First-principles data

Compound & Symmetry & Functional & Result & experimental value \\
\hline
jacobsite (manganese ferrite) & - & rev-vdW-DF2 & a 8.388 Å & a = 8.5 Å (spinel, bulk) \\
β-germanium nitride & P6₃/m, #176 & r²SCAN+rVV10 & a 8.028 Å; c-axis length 3.076 Å & a = 8.028, c = 3.077 Å (β) \\
triclinic copper tungstate & - & HSE06, Reuss's bound, as under hydrostatic pressure & bulk modulus K 60 GPa & bulk modulus 139 GPa \\
NbFeSb & F-43m & RPBE & site-resolved spin magnetic moment of Nb 0.00 Bohr magnetons; site-resolved spin magnetic moment of Fe 0.00 Bohr magnetons & - \\
monoclinic double perovskite Sr₂YbNbO₆ & - & HSE06 & formation energy per atom -3.13 eV atom⁻¹ & - \\
chalcocyanite (copper(II) sulfate) & - & r²SCAN+rVV10, with HSE06's ε∞ & static k value 7.0 & static permittivity 10.3 (293 K, anhydrous) \\
Er3Al5O12 & Ia-3d & HSE06+D3 & a 11.840 Å & a = 11.98 Å (garnet) \\
defect chalcopyrite zinc gallium selenide & - & rev-vdW-DF2 & a 5.559 Å; c-axis length 10.969 Å & a = 5.496, c = 10.99 Å (defect chalcopyrite, 298 K, structure assignment uncertain) \\
LiCaAlF6 & P-31c & vdW-DF-cx & formation energy per atom -3.66 eV atom⁻¹ & - \\
KInSe2 & C2/c & AM05 & a 11.542 Å; cell length b 11.548 Å; c-axis length 15.837 Å; crystallographic angle β 100.42 degrees & - \\
Mo2S3 & P21/m & PET-OMat (a learned potential that was trained on PBE), at its own relaxed structure and not DFT's & formation energy per atom -0.70 eV atom⁻¹ & formation enthalpy -407 kJ/mol (298 K) \\
ZnTa2O6 & P42/mnm & RPBE & volume 12.1 Å3/atom & ZnTa2O6 (Pbcn): volume 11.32 Å³/atom (diffraction) \\
3C-silicon carbide & F4̄3m, #216 & optB88-vdW & TO phonon wavenumber at the Brillouin zone centre 774 cm-1 & zone-centre TO phonon 793 cm⁻¹ (3C (zincblende), inelastic X-ray scattering) \\
rhombohedral thallium bismuth sulfide (TlBiS₂) & R3̄m, #166 & PBE0 & formation energy per atom -0.43 eV atom⁻¹ & - \\
tetragonal dimanganese boride & I4/mcm, #140 & PBEsol & volume 8.5 Å3/atom & volume 9.29 Å³/atom (diffraction) \\
thiospinel manganese thiochromite & - & revPBE & longitudinal sound velocity 5.75 km/s; shear wave velocity 3.03 km/s; ΘD 378 K & - \\
La4FeSb2Se10 & Pbcm & PBE0 & computed min. direct gap 2.49 eV & - \\
A15 trimolybdenum silicide & - & r²SCAN+D4 & C33 509 GPa; C44 123 GPa; C66 123 GPa & C44 130 GPa (single crystal, nanoindentation) \\
6H-perovskite Ba₃ZnSb₂O₉ & - & HSE06, corrected for spin-orbit coupling & computed VBM–CBM gap 4.22 eV & - \\
Rh2S3 & Pbcn & r²SCAN+rVV10 & formation energy per atom -0.65 eV atom⁻¹ & formation enthalpy -243 kJ/mol, or -0.504 eV/atom (orthorhombic, 298 K) \\
DyNiSb & F-43m & LAK & formation energy per atom -0.87 eV atom⁻¹ & - \\
TbMnO3 & Pnma & HSE06 & static k value 17.5 & static permittivity 17.66 (single crystal, along b, 300 K, infrared reflectivity) \\
CuAl2-type diiron boride & - & r²SCAN+D4 & volume 9.1 Å3/atom & volume 9.24 Å³/atom (diffraction) \\
orthorhombic BiCu₃O₂(SeO₃)₂Cl & Pmmn, #59 & r²SCAN0 & site-resolved spin magnetic moment of Cu 0.79 Bohr magnetons & - \\